{"formula": "SiO2", "sg": "I-43m", "experiment": "SiO2 (P3121): volume 12.56 Å³/atom (diffraction)", "xc": "r2SCAN", "atomic volume [A^3/atom]": 18.7}